- (11-20)-oriented AgAl surface (space group R-3m, rhombohedral), d_slab = 4.4 Å: PBEsol mean distance to the nearest neighbour 2.764 Å, distance between the film's outermost nuclei 2.904 Å, shortest distance between two atoms 2.762 Å
- CdZnSn2O6 (space group R3, rhombohedral): MACE-MPA-0 (machine-learned potential) elastic constant C44 17.75 GPa, Poisson's ratio (Hill average) 0.374, longitudinal speed of sound in a polycrystal 5.128 km/s, transverse speed of sound in a polycrystal 2.303 km/s, elastic Debye temperature 331.9 K
- NaAlSi (space group P4/nmm), (100) surface, 8.2 Å film: PBEsol (remark: doubtful: the gap is so narrow that the bands may be crossed or inverted) computed smallest direct gap 0.064 eV
- (11-20)-oriented CoFe surface (space group R-3m, rhombohedral), d_slab = 8.9 Å: EAM (force field) surface energy 2.02 J/m2
- (100)-oriented SiHfO4 surface (space group P4/nbm, tetragonal), d_slab = 5.0 Å: revPBE ionization energy 7.25 eV
- MgZn2O3 (space group P1, triclinic), neutral O monovacancy (site 2 of 6), 24-atom supercell: HSE06@PBE computed widest gap near the Fermi level 2.219 eV, computed gap between filled and empty levels 2.219 eV; vs lab value: MgZn2O3 (alloy, P63mc): band gap 3.99 eV (film, optical transmission)
- ordered GaTe0.5Se0.5 (space group R3m, rhombohedral), sheet, thickness of 2 layers: PBEsol+D3 computed smallest direct gap 0.969 eV; vs lab value: GaTe0.5Se0.5 (alloy, monoclinic, C2/m): band gap 1.8 eV (nanostructure, photoluminescence)
- (110)-oriented chalcopyrite CuGaSe2 surface (space group I-42d, tetragonal), d_slab = 6.0 Å: PBE ionization energy 5.33 eV
- Bi2Te3 (space group R-3m, rhombohedral), sheet, thickness of 3 layers: vdW-DF-C09 ionization energy 4.94 eV; vs lab value: Bi2Te3 (R-3m): ionisation energy 5.3 eV (photoemission threshold)
- (10-10)-oriented Sn3SSe2 surface (space group P-3m1, trigonal), d_slab = 14.4 Å: PBE (remark: doubtful: it includes the strain energy of another functional's geometry) surface energy 0.20 J/m2
- pyrite-type OsSe2: PBEsol (remark: doubtful) density of states within about 0.4 eV of the Fermi level 0.084 states/eV per atom
- In6AlGaN8 (space group Cm, monoclinic): PBEsol energy of formation -0.03 eV/atom
- PtPd5Si3 (space group Amm2, orthorhombic), neutral Pd monovacancy (site 2 of 3), 36-atom cell, μi = μi(pure element): MACE-MPA-0 (machine-learned potential) defect formation energy 1.42 eV
- PtSn4 (space group Ccce, orthorhombic): MACE-MPA-0 (machine-learned potential) volume 24.5 Å³/atom; vs lab value: volume 23.39 Å³/atom (diffraction)
- Ge5Si (space group Imm2), (010) surface, 18.2 Å film, hydrogen-capped: LDA ionization energy 4.25 eV
- HgZn4Se4Te (space group Imm2, orthorhombic): Stillinger-Weber (force field) bulk modulus 67 GPa